Calculated properties

| formula | symmetry | case | method | remark | result | measured |
|---|---|---|---|---|---|---|
| ilmenite-type zinc metagermanate | - | (11-20) biaxial strain, ε = +1.5% | HSE06 hybrid DFT | - | theoretical smallest direct gap 4.383 eV | - |
| In4NAs3 | P3m1 | 6 GPa | r2SCAN meta-GGA | - | lowest optical phonon at the zone centre (negative if imaginary) 25.17 cm⁻¹ | - |
| Cd7HgS8 | P3m1 | - | PET-MAD-S 1.6 (machine-learned potential) | - | bulk modulus 60 GPa | - |
| Zr2FeRh | P4/mmm | - | r2SCAN meta-GGA | - | net magnetic moment 0.21 μB/atom | - |
| YAlO3 | P21/m | - | PET-OMAD-S (machine-learned potential) | - | bulk modulus 139 GPa | YAlO3 (GdFeO3-type perovskite, Pnma): bulk modulus 192 GPa (isothermal, from high-pressure compression) |
| V4As2CN | P-3m1 | - | N12 | - | formation energy -0.74 eV/atom | - |
| CaInVF6 | P312 | - | DFT (PBEsol) | - | net magnetic moment 0.22 μB/atom | - |
| ZrTiZn4 | F-43m | - | HSE06 hybrid DFT | - | volume 16.1 Å³/atom | - |
| RhNi3 | I4/mmm | in the unit cell of CoNi3 | DFT (PBEsol) | without LO-TO splitting | highest zone-center phonon frequency 336 cm-1 | - |
| CdSe | R3m | -3% uniaxial strain along [1-100] | HSE06 hybrid DFT | - | lattice constant a 4.266 Å; lattice constant c 53.50 Å; density 5.532 g/cm³; mean distance to the nearest neighbour 2.644 Å; shortest distance from Se to its first shell of neighbours 2.644 Å; longest distance from Se to its first shell of neighbours 2.661 Å | unstrained CdSe (P63mc): density 5.653 g/cm³ |
| HfRhCuAl | F-43m | - | r2SCAN meta-GGA | - | phonon-limited resistivity at 300 K 43.7 μΩ cm | - |
| WSTe | F-43m | - | r2SCAN meta-GGA | - | theoretical band gap 0.00 eV | - |
| Hf6SeS5 | P-62m | - | DFT (PBEsol) | - | formation energy -1.49 eV/atom | - |
| Ti2Au4Ni2B | I4/mmm | - | DFT (PBEsol) | - | density of states within about 0.2 eV of the Fermi level 1.227 states/eV per atom; spin polarisation near the Fermi level 20.22 %; largest spin moment on one atom 0.495 μB | - |
| Mg3AgCu2 | P4/mmm | - | DFT (PBEsol) | - | resistivity times mean free path, ρλ (in the basal plane) 8.699 10⁻¹⁶ Ω m²; resistivity times mean free path, ρλ (along c) 9.512 10⁻¹⁶ Ω m²; Poisson's ratio (Hill average) 0.317 | - |
| chalcopyrite cadmium silicon arsenide | - | - | r²SCAN+rVV10 | - | volume 23.7 Å³/atom | - |
| In2AlGaP2Sb2 | Pm | - | PBEsol0+SOC | - | theoretical band gap 1.23 eV | - |
| ScSb2SeS3Br | Cm | - | HSE06 hybrid DFT | - | theoretical band gap 1.95 eV | - |
| Hg2Zn3S3Se2 | R3m | - | r2SCAN meta-GGA | without LO-TO splitting | highest zone-center phonon frequency 332 cm-1 | - |
| TiOsP | P-62m | - | TM | doubtful: it includes the strain energy of another functional's geometry | formation energy -0.90 eV/atom | - |
| Tl2PtBr4Cl2 | I4/mmm | - | WC | - | formation energy -0.95 eV/atom | - |
| Hf3ScPd2Au6 | I4mm | - | PET-OMat-S (machine-learned potential) | - | shear modulus (Hill average) 54.67 GPa; Young's modulus (Hill average) 146.0 GPa; highest zone-centre vibration of the computed cell 228.2 cm⁻¹; energy of mixing from Sc2PdAu3 and Hf2PdAu3 in the P4mm structure 0.034 meV/atom; Poisson's ratio (Hill average) 0.335; longitudinal speed of sound in a polycrystal 3.836 km/s | - |
| BeZn2SeTe2 | P6_3mc | - | r²SCAN+D3(BJ)-ATM | - | volume 24.3 Å³/atom | - |
| NaHfZrN3 | C2/m | - | r2SCAN meta-GGA | doubtful | mean electron effective mass 0.72 m_e | - |
| CuBSe2 | C2/m | - | r²SCAN+SOC | - | density of states within about 0.4 eV of the Fermi level 0.215 states/eV per atom | - |
| FeAgNi | I4mm | on the lattice of FeRhNi | DFT (PBEsol) | - | net magnetic moment 1.05 μB/atom | - |
| rhombohedral tungsten disulfide | - | under uniaxial strain of +0.5% in the [11-20] direction | PET-OMat-S+D3(BJ) (machine-learned potential) | - | volume 17.7 Å³/atom | unstrained WS2 (R3m): volume 17.74 Å³/atom (diffraction) |
| CdZrN2 | R-3m | - | r2SCAN meta-GGA | - | volume 12.9 Å³/atom | - |
| Zr3SSe5 | P3m1 | - | HSE06+D3(BJ) | - | lowest optical phonon at the zone centre (negative if imaginary) 28.24 cm⁻¹ | - |
| Ni2AuSn | Fm-3m | - | PET-OMAD-S (machine-learned potential) | - | bulk modulus 163 GPa | - |
| InAl2P3 | Immm | - | r2SCAN meta-GGA | - | density of states within about 0.2 eV of the Fermi level 0.391 states/eV per atom | - |
| Ta2Nb2VN5 | P3m1 | - | r2SCAN meta-GGA | - | density of states within about 0.2 eV of the Fermi level 0.063 states/eV per atom | - |